Computed values

| formula | symmetry | system | functional | remark | V/N [A^3/atom] | expt. |
|---|---|---|---|---|---|---|
| MgPdAu₆ | I4/mmm, no. 139 | (001) in-plane biaxial strain of -2.4% | TPSS | - | 16.8 | - |
| Hg₇Se₅Te₂ | R3m, no. 160 | - | PBEsol | - | 30.6 | - |
| HfZrPdS6 | P1 | +1% biaxial strain in the (010) plane | SevenNet-l3i5+D3(BJ) (machine-learned potential) | - | 20.3 | - |
| Cu₂ZnSnS₄ | Ama2, no. 40 | - | PBEsol | - | 19.5 | Cu2ZnSnS4 (I-4): volume = 20.02 Å³/atom (293 K, diffraction) |
| AgMnS2 | P63/mmc | - | PBEsol | - | 16.7 | - |
| Sc₂S₂Se | R-3m, no. 166 | - | rev-vdW-DF2 | - | 22.2 | - |
| MgSc₂SnN₄ | Pmm2, no. 25 | - | TM | - | 13.4 | - |
| CaTlInPbBr₆ | R3, no. 146 | - | HSE06 | - | 37.8 | - |
| Mg₃Hg₂Se₅ | I-4m2, no. 119 | (001) in-plane biaxial strain of +1.5% | HSE06 | - | 27.8 | - |
| LaHgGa2Al4 | P4/mmm | - | PBEsol | - | 20.1 | - |
| HfNi2Si2 | I4/mmm | +0.5% uniaxial strain along [110] | r2SCAN | - | 13.3 | - |
| CdHg2Zn2S5 | R3m | - | PET-OMAD-S (machine-learned potential) | - | 22.7 | - |
| ScInPbCl6 | P312 | - | r2SCAN | - | 31.7 | - |
| AlGaTe2 | Cm | - | SevenNet-l3i5+D3(BJ) (machine-learned potential) | - | 30.6 | - |
| VWIr₁₀ | Imm2, no. 44 | - | SG4 | - | 14.0 | - |
| Mg₄Co | Ibam, no. 72 | - | r2SCAN | doubtful | 19.4 | - |
| Ta₄VC₄ | I4/m, no. 87 | - | MACE-MPA-0 (machine-learned potential) | - | 11.8 | - |
| TiSn₃O₈ | Immm, no. 71 | (001) in-plane biaxial strain of -1% | PBEsol | - | 11.6 | - |
| Zr₄Ir₄FeCoNi₂Al₄ | I-42m, no. 121 | - | SevenNet-l3i5 (machine-learned potential) | - | 15.3 | - |
| TiZrCN | P4/mmm, no. 123 | - | PBEsol | - | 11.0 | - |
| GaAl₄As₄Sb | Imm2, no. 44 | (001) in-plane biaxial strain of -1.5% | HSE06 | - | 23.6 | - |
| C₂₆H₁₆ | P-1, no. 2 | at 1 GPa | r2SCAN+D3(BJ) | - | 8.3 | C26H16 (P-1) at ambient pressure: volume = 9.28 Å³/atom (123 K, diffraction) |
| SeTe | C2/m, no. 12 | (001) in-plane biaxial strain of -2% | LDA | doubtful: it relaxed to a cell whose proportions differ from the given one's by over 8% | 28.7 | - |
| Cd5Hg3S8 | P3m1 | -0.8% biaxial strain in the (11-20) plane | PBEsol | - | 24.9 | - |
| BaSbO3 | C2/m | +1.5% uniaxial strain along [001] | r2SCAN | - | 15.3 | - |
| CsCl-type CoSi | Pm-3m | +1% uniaxial strain along [111] | PBEsol | - | 10.5 | - |
| Ti₅ZnGe₂ | I4/mmm, no. 139 | - | PBEsol | - | 15.4 | - |
| CoAg₂CuSn₂ | Immm, no. 71 | - | PBEsol | not the ground state | 17.3 | - |
| Eu2PtCuAl4 | Amm2 | - | r2SCAN | - | 20.5 | - |
| Ba₂MnP₂O₈ | C2/m, no. 12 | (001) in-plane biaxial strain of +1.6% | HSE06 | - | 16.9 | unstrained Ba2MnP2O8 (P21/c): volume = 14.89 Å³/atom (diffraction) |
| TaVSi₆C₈ | Pm, no. 6 | uniaxial [100] strain of -1.5% | r2SCAN | - | 10.9 | - |
| Ag2MgSiO4 | I-4 | at 2 GPa | PET-MAD-S 1.6 (machine-learned potential) | - | 12.8 | - |